Computed values

Calculations on the (11-20) surface of GaAlB2N4 [P3m1] (7.2 Å film) with DFT (PBEsol) yield an ionization potential of 5.1 eV.
With DFT (PBEsol), we obtain for the (0001) surface of Sc2O3 [P-3m1] (5.5 Å film) an ionization potential of 7.1 eV.
With PBEsol+D3(BJ), we obtain for the (010) surface of Al2B2As3Sb [Cm] (7.4 Å film) an ionization potential of 4.9 eV.
With HSE06@PBE, we obtain for the (11-20) surface of CdZnSeTe [R3m] (8.8 Å film) an ionization potential of 6.0 eV.
With DFT (PBE), we obtain for the Cd5 S3 Se2(11-20) surface [R-3m] (slab thickness = 4.0 Å) an ionization potential of 5.4 eV.
Calculations on a two-dimensional crystal of BiTeI (bismuth telluride iodide) [P3m1] (3-layer slab) with PBEsol+D3(BJ) (remark: doubtful) yield an ionization potential of 5.8 eV.
Calculations on a two-dimensional crystal of Pd1 Pt1 S2 Se1 Te1 with r2SCAN meta-GGA (remark: doubtful) yield an ionization potential of 5.1 eV.
With r2SCAN meta-GGA, we obtain for the alpha-PbO2-type stannic oxide(100) surface (slab thickness = 9.5 Å) an ionization potential of 8.3 eV. Measurements on SnO2 (rutile, P42/mnm) find an ionisation energy of 8.5 eV.
Calculations on the (100) surface of TiPtSiGe [Pmn21] (3.7 Å film) with DFT (PBE) yield an ionization potential of 4.1 eV.
Calculations on the (11-20) surface plane of magnesium cadmium telluride MgCdTe2 [R3m] (slab thickness = 9.3 Å) with PBE+D3 yield an ionization potential of 5.6 eV.
With HSE06@PBE, we obtain for a two-dimensional crystal of ε-gallium(II) selenide (1-layer slab) an ionization potential of 6.3 eV. In experiments on GaSe (P-6m2), the ionisation energy is 5.4 eV (ultraviolet photoemission in ultrahigh vacuum).
Calculations on the (100) surface of In2AlSb2As [Imm2] (8.8 Å film) with DFT (PBEsol) yield an ionization potential of 4.7 eV.